Crystal	Symmetry	Case	observed	Theory	Volume [Å³ per atom]
Rb	Im-3m	-	volume 88.14 Å³/atom (77 K, diffraction)	r2SCAN	95
SrIn$_4$	No. 139	-	-	PBE	31
fluorite-type PtGa$_2$	-	-	volume 17.21 Å³/atom (diffraction)	PET-MAD-S 1.6 (machine-learned potential)	18
Mo	Im-3m	-	volume 15.57 Å³/atom (diffraction)	r2SCAN	16
CaMg$_2$Sb$_2$	No. 164	under biaxial strain of -0.5% in the (0001) plane	unstrained CaMg2Sb2 (P-3m1): volume 28.51 Å³/atom (diffraction)	PBEsol	28
zinc-blende CdSe	F-43m	+1.6% biaxial strain in the (001) plane	unstrained CdSe (P63mc): volume 28.05 Å³/atom (diffraction)	PBEsol	28
rock-salt CaTe	Fm-3m	-	volume 31.93 Å³/atom (diffraction)	PBEsol	31
YNi$_2$P$_2$	No. 139	-	-	r2SCAN	14